First-principles data

1. orthorhombic WSnS3Se (No. 44), (110) slab, 5.1 Å slab: mBEEF (remark: doubtful) density of states within about 0.2 eV of the Fermi level 0.362 states/eV per atom
2. orthorhombic Mg3LaY2Ir3 (No. 38), (010) slab, 6.3 Å slab: mBEEF (remark: doubtful: it includes the strain energy of another functional's geometry) surface energy 1.3 J/m2
3. tetragonal Pd2CuIn (No. 139), neutral Cu_{In}, supercell of 32 atoms: HSE06 hybrid DFT density of states within about 0.4 eV of the Fermi level 0.204 states/eV per atom
4. HfTiSe2Te2 (Cm): PET-OMat-S (machine-learned potential) (remark: doubtful: it includes the strain energy of another functional's geometry) formation energy -1.0 eV/atom
5. rhombohedral Cd3HgZn3S7 (No. 160), neutral F_{i}, supercell of 42 atoms: HSE06 hybrid DFT (remark: doubtful: a missing or small moment may come from starting with too little spin, or none) calculated widest gap near the Fermi level 1.839 eV, calculated gap between filled and empty levels 0.000 eV
6. hexagonal La2Zn6Ge3 (No. 189), In_{Zn} (7-fold site), 1/18 substitution: r2SCAN meta-GGA lattice constant a 7.726 Å, lattice constant c 4.138 Å, mean distance from the doped site to its 7 nearest neighbours 2.827 Å, change in volume per atom 1.464 %
7. rhombohedral Sc4Ir3 (No. 166), (0001) slab, 7.3 Å slab: r2SCAN meta-GGA work function 2.8 eV
8. tetragonal NbNiAl2 (No. 123), (110) slab, 10.1 Å slab: r2SCAN meta-GGA surface energy 1.9 J/m2
9. tetragonal cerium orthoniobate, (001) slab, 11.2 Å slab: TASK calculated band gap 0.2 eV; vs expt.: bulk CeNbO4 (monoclinic fergusonite, C2/c): band gap = 3.25 eV (powder, 300 K, diffuse reflectance)
10. orthorhombic VCoNi2Si5 (No. 44), (100) slab, 7.6 Å slab: vdW-DF3-opt1 (remark: doubtful: it includes the strain energy of another functional's geometry) surface energy 1.8 J/m2
11. tetragonal Al2PAs (No. 122), (110) slab, 9.8 Å slab: GGA-PBEsol electron affinity 4.7 eV
12. L12 TaRh3, Pd_{Ta}, 1/8 substitution: HSE06 hybrid DFT density of states within about 0.4 eV of the Fermi level 0.498 states/eV per atom